## LaBiIn2O6 (Pmn21)
DFT (PBEsol) results
energy of mixing ΔE_mix (reference states: BiInO3 and LaInO3, both in space group Pnma): 3.384 meV atom⁻¹

## Cr2CoB2 (P4/mbm), (101) surface, 7.8 Å film
r2SCAN+rVV10 results
remark: doubtful: it includes the strain energy of another functional's geometry
E_surf: 3.68 J m-2

## Cd3Hg2S5 (Imm2), (010) surface, 10.3 Å film
DFT (r2SCAN) results
ionization potential (IP): 6.13 eV

## AgTeSe4 (P2/c), (110) surface, 7.9 Å film
OFR2 results
work function Φ: 4.93 eV

## Zr5FeZn4 (P4/mmm)
PET-OMat-S (machine-learned potential) results
bulk elastic modulus: 109 GPa

## CaY2Se4 (P2/m), bismuth at the selenium position (4-fold site), 1 in 16
DFT (PBEsol) results
net spin magnetization integrated over the cell: 1 Bohr magnetons
maximum spin magnetic moment on a single atom: 0.354 Bohr magnetons

## CdHg3ZnS5 (Cm), neutral vacancy on the sulfur sublattice (site 3 of 5), 30-atom cell
DFT (r2SCAN) results
average outward displacement of the defect's nearest neighbors: -0.383 Å
max. displacement of host atoms: 0.754 Å

## ZnCN2 (C2), germanium at the carbon position, 1 in 8
DFT (r2SCAN) results
computed widest DOS gap near the Fermi level E_F: 2.737 eV
computed highest occupied to lowest unoccupied eigenvalue gap: 2.737 eV
observed: undoped ZnCN2 (I-42d): band gap = 4.32 eV (indirect gap)

## Hf2CoGe2 (P4/mbm)
MACE-MPA-0 (machine-learned potential) results
heat of formation: -0.57 eV atom⁻¹

## Sc2PdAg (P4/mmm), (110) surface, 14.1 Å film
DFT (PBEsol) results
work function Φ: 3.58 eV

## Ti3MoRh2 (P4/mmm), (110) surface, 4.4 Å film
hybrid DFT (HSE06) results
work function Φ: 4.27 eV

## wurtz-stannite Cu2HgSiSe4, zinc at the silicon position, 1 in 4
DFT (r2SCAN) results
lattice parameter a: 8.031 Å
cell length b: 6.836 Å
unit cell dimension c: 6.605 Å
average bond length at the dopant site (4 nearest neighbors): 2.421 Å
relative change in volume per atom: 0.603 %

## Sr2CaPt4Ga3 (C222), nickel at the platinum position (site 3 of 3), 1 in 12
DFT (PBEsol) results
near-Fermi-level density of states (DOS, window half-width ≈ 0.4 eV): 0.486 states/eV per atom

## BaIr2As2 (I4/mmm), (100) surface, 4.0 Å film
HISS+SOC results
near-Fermi-level density of states (DOS, window half-width ≈ 0.2 eV): 0.724 states/eV per atom

## NbPt2Pd6 (C2/m), (001) surface, 11.8 Å film
DFT (r2SCAN) results
average nearest-neighbor distance: 2.715 Å
extent of the slab's atomic coordinates along the surface normal: 9.774 Å
shortest interatomic contact: 2.684 Å

## Y2RhAl4Ge2 (I4/mmm), (100) surface, 4.2 Å film
hybrid DFT (HSE06) results
computed electronic band gap: 0.00 eV

## 3R-AgInO2, thallium at the indium position, 1 in 7
DFT (r2SCAN) results
lattice parameter a: 3.304 Å
unit cell dimension c: 18.99 Å
average bond length at the dopant site (6 nearest neighbors): 2.270 Å
relative change in volume per atom: 1.399 %

## L12 PtCu3, ruthenium at the platinum position, 1 in 8
N12 results
near-Fermi-level density of states (DOS, window half-width ≈ 0.4 eV): 0.524 states/eV per atom
near-E_F spin polarization: -3.40 %
net spin magnetization integrated over the cell: 0.739 Bohr magnetons
maximum spin magnetic moment on a single atom: 0.487 Bohr magnetons

## NaAlSnPbO6 (R3)
DFT (LDA) results
cell volume per atom: 11.6 A^3/atom

## RbTl2F7 (Cmmm), (100) surface, 13.8 Å film
hybrid DFT (HSE06) results
ionization potential (IP): 9.79 eV

## Ba4GaO (Pmn21)
DFT (PBEsol) results
lowest optical-branch frequency at the BZ center (negative for an imaginary mode): 18.47 cm^-1

## La2Pd6In (P-3m1)
DFT (r2SCAN) results
remark: doubtful
near-Fermi-level density of states (DOS, window half-width ≈ 0.2 eV): 0.329 states/eV per atom

## FeIn2S4 (I-42m)
DFT (LDA) results
near-Fermi-level density of states (DOS, window half-width ≈ 0.2 eV): 0.392 states/eV per atom
near-E_F spin polarization: -99.77 %
maximum spin magnetic moment on a single atom: 3.039 Bohr magnetons

## SrAg2S2 (P-3m1), (0001) surface, 6.9 Å film
DFT (PBEsol) results
E_surf: 0.39 J m-2

## orthorhombic CuGeO3 (Pmma), sheet, 2 layers
rVV10 results
remark: not the ground state
magnetic moment: 0.20 Bohr magnetons per atom

## cubic Laves phase NbCr2, sodium at the chromium position, 1 in 16
DFT (r2SCAN) results
lattice parameter a: 6.957 Å
average bond length at the dopant site (6 nearest neighbors): 2.583 Å
relative change in volume per atom: 1.865 %

## Ti6CuZn (P4/mmm), neutral Ti-on-Cu antisite, 32-atom cell
hybrid DFT (HSE06) results
near-Fermi-level density of states (DOS, window half-width ≈ 0.4 eV): 0.873 states/eV per atom

## SrAgVTe3 (P21/m), (100) surface, 7.6 Å film
HISS results
electron affinity (EA): 4.02 eV

## fluorite AmO2, phosphorus at the oxygen position, 1 in 16
hybrid DFT (HSE06) results
net spin magnetization integrated over the cell: 39 Bohr magnetons
maximum spin magnetic moment on a single atom: 4.931 Bohr magnetons

## Rh5CuAl6 (Immm)
DFT (PBEsol) results
bulk elastic modulus: 197 GPa

## Mn2Co2Ni2Au2N (Fmmm)
PBEsol+DMFT results
computed electronic band gap: 0.00 eV

## Ir3Co4 (I4/mmm), (001) surface, 12.2 Å film
DFT (PBEsol) results
near-Fermi-level density of states (DOS, window half-width ≈ 0.2 eV): 1.503 states/eV per atom
near-E_F spin polarization: -11.85 %
maximum spin magnetic moment on a single atom: 1.526 Bohr magnetons